Simulation summary

Q: What does r2SCAN give for Mg₈Zn₃SnTe₁₂ in No. 1?
A: The optical dielectric constant calculated with r2SCAN is 6.19.

Task: estimate the r2SCAN result for Na₂WTe₄O₁₂ in No. 15.
Answer: optical dielectric constant calculated with r2SCAN 4.52

Task: estimate the r2SCAN result for Tl₂TeS₄ in No. 12.
Answer: optical dielectric constant calculated with r2SCAN 10.10

Task: estimate the r2SCAN result for Sn6SiO8 in F-43m.
Answer: optical dielectric constant calculated with r2SCAN 5.14

Q: What does r2SCAN give for Mg₂Cd₂TeSe₃ in No. 5?
A: The optical dielectric constant calculated with r2SCAN is 5.41.

Q: What does r2SCAN give for AlTaO4 in C2/m?
A: The optical dielectric constant calculated with r2SCAN is 3.65.

Task: estimate the r2SCAN result for wolframite-type MgWO₄.
Answer: optical dielectric constant calculated with r2SCAN 4.10

Task: estimate the r2SCAN result for MgZn₃S₄ in No. 215.
Answer: optical dielectric constant calculated with r2SCAN 4.97

Task: estimate the r2SCAN result for Bi₂Ge₃O₉ in No. 176.
Answer: optical dielectric constant calculated with r2SCAN 3.73

Q: What does r2SCAN give for LiSmSe₂ in No. 141?
A: The optical dielectric constant calculated with r2SCAN is 6.47.

Task: estimate the r2SCAN result for SbPO₂F₆ in No. 2.
Answer: optical dielectric constant calculated with r2SCAN 2.10

Task: estimate the r2SCAN result for Be₂SnGeP₄ in No. 82.
Answer: optical dielectric constant calculated with r2SCAN 9.74

Task: estimate the r2SCAN result for Al₂MoO₆ in No. 136.
Answer: optical dielectric constant calculated with r2SCAN 5.24

Task: estimate the r2SCAN result for Ga4SnSb2Te in I-42m.
Answer: optical dielectric constant calculated with r2SCAN 15.64

Task: estimate the r2SCAN result for dolomite-type CaSn(BO₃)₂.
Answer: optical dielectric constant calculated with r2SCAN 3.10

Task: estimate the r2SCAN result for Mg2ZnS3 in Cmc21.
Answer: optical dielectric constant calculated with r2SCAN 4.23

Q: What does r2SCAN give for TlHfF5 in P21/c?
A: The optical dielectric constant calculated with r2SCAN is 2.87.

Q: What does r2SCAN give for Pb₂ZrTiO₆ in No. 99?
A: The optical dielectric constant calculated with r2SCAN is 5.78.
As measured, PbZr0.5Ti0.5O3 (perovskite, P4mm) has an electronic permittivity of 5.64 (film, spectroscopic ellipsometry).

Task: estimate the r2SCAN result for As₄Se₄ in No. 14.
Answer: optical dielectric constant calculated with r2SCAN 7.94

Task: estimate the r2SCAN result for NaSi₂N₃ in No. 36.
Answer: optical dielectric constant calculated with r2SCAN 3.90

Q: What does r2SCAN give for Ga2Al4O9 in P-3c1?
A: The optical dielectric constant calculated with r2SCAN is 3.35.

Q: What does r2SCAN give for InAlN₂ in No. 26?
A: The optical dielectric constant calculated with r2SCAN is 5.50.

Task: estimate the r2SCAN result for NbV₃O₁₀ in No. 115.
Answer: optical dielectric constant calculated with r2SCAN 5.29

Task: estimate the r2SCAN result for MoO₂(NO₃)₂ in No. 14.
Answer: optical dielectric constant calculated with r2SCAN 2.94